Calculated properties

According to SevenNet-l3i5 (machine-learned potential), PuH3 [P63/mmc] has a volume of 10.0 Å³ per atom.
At the PBEsol level, Mg2Ge2P3As [C2] (P1 order with 67% unlike pairs) shows a volume of 22.6 Å³ per atom.
According to LDA, Fr2AsOF5 [I4mm] (-1.6% uniaxial strain along [110]) has a volume of 19.7 Å³ per atom.
At the OFR2 level, Co1 Ru5 W2 [Amm2] shows a volume of 13.5 Å³ per atom.
At the r2SCAN level, Ba2Y2O4IBr [P4mm] shows a volume of 23.4 Å³ per atom.
According to PBEsol, Al5 Ti1 Zn2 [C2/m] (-1% (010) biaxial strain) has a volume of 15.5 Å³ per atom.
At the r2SCAN level, As1 Br2 Cl1 Pb3 [P4/mmm] shows a volume of 32.7 Å³ per atom.
According to GFN1-xTB (tight binding), 21R-SiC (at 2 GPa) has a volume of 11.2 Å³ per atom. When SiC (P3m1) at ambient pressure is measured, the volume is 10.35 Å³/atom (diffraction).